Calculated properties

At the an estimate of Ce³⁺'s light (PBEsol ΔSCF and a learned potential's force constants, scaled to measurement) level, AcYF₆ [P6̄] shows an estimated energy of Ce³⁺'s 5d-4f emission of 4.87 eV.
At the an estimate of Ce³⁺'s light (PBEsol ΔSCF and a learned potential's force constants, scaled to measurement) level, CaSiF₆ [R3̄] shows an estimated energy of Ce³⁺'s 5d-4f emission of 4.46 eV.
According to an estimate of Ce³⁺'s light (PBEsol ΔSCF and a learned potential's force constants, scaled to measurement), Ca₂P₂Se₆ [P2₁/c] has an estimated energy of Ce³⁺'s 5d-4f emission of 2.42 eV.
According to an estimate of Ce³⁺'s light (PBEsol ΔSCF and a learned potential's force constants, scaled to measurement), Al₂SrSe₄ [Cccm] has an estimated energy of Ce³⁺'s 5d-4f emission of 3.03 eV.
At the an estimate of Ce³⁺'s light (PBEsol ΔSCF and a learned potential's force constants, scaled to measurement) level, YCaSi₄N₇ [P6₃] shows an estimated energy of Ce³⁺'s 5d-4f emission of 2.07 eV.
According to an estimate of Ce³⁺'s light (PBEsol ΔSCF and a learned potential's force constants, scaled to measurement), MgSr₂Ge₂O₇ melilite has an estimated energy of Ce³⁺'s 5d-4f emission of 3.27 eV.
According to an estimate of Ce³⁺'s light (PBEsol ΔSCF and a learned potential's force constants, scaled to measurement), YF₃ [P6₃/m] has an estimated energy of Ce³⁺'s 5d-4f emission of 5.15 eV.
At the an estimate of Ce³⁺'s light (PBEsol ΔSCF and a learned potential's force constants, scaled to measurement) level, YOBr [P4/nmm] shows an estimated energy of Ce³⁺'s 5d-4f emission of 3.12 eV.